{"compound": "HfSi", "space_group": "Cmmm", "system": "on the lattice of TiSi", "method": "MACE-MPA-0 (machine-learned potential)", "lowest zone-center optical phonon frequency (negative if imaginary) [1/cm]": 181.7}
{"compound": "AuGaBr4", "space_group": "C2/m", "method": "PBE+D3(BJ)", "lowest zone-center optical phonon frequency (negative if imaginary) [1/cm]": -72.25}
{"compound": "ScInO3", "space_group": "I4/mcm, no. 140", "method": "SevenNet-l3i5 (machine-learned potential)", "lowest zone-center optical phonon frequency (negative if imaginary) [1/cm]": -338.8}
{"compound": "In2GaSb3", "space_group": "P3m1, no. 156", "method": "DFT-PBEsol", "lowest zone-center optical phonon frequency (negative if imaginary) [1/cm]": 30.22}
{"compound": "lutetium scandium oxide (LuScO3)", "space_group": "P3m1, no. 156", "method": "DFT (LDA)", "lowest zone-center optical phonon frequency (negative if imaginary) [1/cm]": 156.4}
{"compound": "CaCdFe4O8", "space_group": "R3m, no. 160", "method": "PET-OMat-S (machine-learned potential)", "lowest zone-center optical phonon frequency (negative if imaginary) [1/cm]": 110.9}
{"compound": "Cs2GeI6", "space_group": "Fm-3m, no. 225", "method": "DFT-PBEsol", "lowest zone-center optical phonon frequency (negative if imaginary) [1/cm]": 22.09}
{"compound": "Na2Nb2O3Se3", "space_group": "R3, no. 146", "method": "MACE-MPA-0 (machine-learned potential)", "lowest zone-center optical phonon frequency (negative if imaginary) [1/cm]": -67.63}
{"compound": "In2GaP3", "space_group": "Imm2", "method": "PET-OMAD-S+D3(BJ) (machine-learned potential)", "lowest zone-center optical phonon frequency (negative if imaginary) [1/cm]": 61.55}
{"compound": "GeBi2Se2Te2", "space_group": "I-4m2, no. 119", "method": "PET-OMAD-S (machine-learned potential)", "lowest zone-center optical phonon frequency (negative if imaginary) [1/cm]": -113.3}
{"compound": "trigermanium tetranitride (Ge3N4)", "space_group": "P31c, no. 159", "system": "-0.8% biaxial strain parallel to (0001)", "experiment": "unstrained Ge3N4 (Fd-3m): refractive index = 2.4 (Brillouin scattering combined with laser ultrasonics)", "method": "DFT-PBEsol", "lowest zone-center optical phonon frequency (negative if imaginary) [1/cm]": 110.4, "mean high-frequency relative permittivity": 5.154, "long-wavelength refractive index n_∞ averaged over polarisation directions": 2.270, "signed birefringence (n_ε − n_ω)": 0.006}
{"compound": "Ta2Mo3Co3", "space_group": "Amm2, no. 38", "method": "PET-OMat-S (machine-learned potential)", "lowest zone-center optical phonon frequency (negative if imaginary) [1/cm]": -63.22}